Simulation summary

CdCl2 (cadmium dichloride) in Pnnm
functional: DFT (PBEsol)
average volume per atom: 24.3 Å³/atom
lab value: CdCl2 (R-3m): volume = 24.94 Å³/atom (diffraction)

Sr2HfSnO6 (strontium hafnium tin oxide) in C2/m, Al incorporated on the Sn sublattice, 1 of 4 replaced
functional: SevenNet-l3i5 (machine-learned potential)
substitution energy: -1.79 eV

intermetallic MgHg2 in I4/mmm, (001)-oriented surface, 8.8 Å thick
functional: DFT (PBE)
remark: doubtful: it includes the strain energy of another functional's geometry
surface energy per unit area: 0.43 J/m²

intermetallic Ni2AuAg in C2/m, (010)-oriented surface, 6.9 Å thick
functional: DFT (LDA)
computed energy gap: 0.00 eV

Sn4S5Te3 in R3m
functional: MACE-MPA-0 (machine-learned potential)
Hill shear modulus: 15.50 GPa
isotropic Young's modulus in the Voigt–Reuss–Hill (VRH) scheme: 39.29 GPa
C11: 53.41 GPa
C12: 22.23 GPa
C13: 14.63 GPa
C33: 45.70 GPa

Mn2Co in Fmmm, (001) surface, 18.0 Å film
functional: DFT (PBEsol)
surface energy per unit area: 3.28 J/m²

C16 Zr2Ni, (101)-oriented surface, 6.0 Å thick
functional: DFT (LDA)
computed energy gap: 0.00 eV
lab value: bulk Zr2Ni (I4/mcm): band gap = 0 eV (a metal, no gap)

Al3As2Sb in P3m1, neutral Al vacancy (next to 4 As), 24-atom cell, from the pure elements
functional: DFT (LDA)
remark: doubtful
ΔE_f: 3.61 eV

anatase-type zirconium oxide
functional: HSE06@PBE
computed smallest direct gap: 6.146 eV
lab value: ZrO2 (monoclinic, P21/c): smallest direct gap = 5.3 eV (electron energy loss spectroscopy)

W3MoS4Se4 in P3m1, neutral S-on-Se antisite (site 3 of 4), 36-atom cell
functional: HSE06@PBE
computed widest gap in the density of states around E_F: 1.193 eV
computed energy gap between occupied and unoccupied states: 1.193 eV

Bi2InSbTe6 in Pm, sheet, 1-layer slab
functional: hybrid DFT (HSE06)
computed energy gap: 0.74 eV

AlVO4 (aluminum orthovanadate) in P6_3mc, Pb incorporated on the Al sublattice, 1 of 6 replaced
functional: DFT (PBE)
total spin moment per cell: 1 Bohr magnetons
maximum site-projected spin moment: 0.219 Bohr magnetons